Computed values

DFT (r2SCAN) run on cubic Ce₃Te₄ (I4̄3d, cubic) finished: average volume per atom = 32.4 Å³/atom
r2SCAN+rVV10 run on rhombohedral TiSnS₂ (R3̄m, rhombohedral) finished: average volume per atom = 20.9 Å³/atom
DFT (r2SCAN) run on monoclinic Li₃Y(BO₃)₂ (P2₁/c, monoclinic) finished: average volume per atom = 10.4 Å³/atom
r2SCAN+rVV10 run on hexagonal LuSi₂ (P6/mmm, hexagonal) finished: average volume per atom = 17.8 Å³/atom [measured: volume = 16.31 Å³/atom (diffraction)]
DFT (r2SCAN) run on Ba2GaSbO6 (Fm-3m) finished: average volume per atom = 13.1 Å³/atom
r2SCAN+rVV10 run on tetragonal BaBe₂P₂ (I4/mmm, tetragonal) finished: average volume per atom = 17.9 Å³/atom
r2SCAN+rVV10 run on cubic La₃SnB (Pm3̄m, cubic) finished: average volume per atom = 29.8 Å³/atom
DFT (r2SCAN) run on Pd3Al2Ge4 (I4/mcm) finished: average volume per atom = 16.3 Å³/atom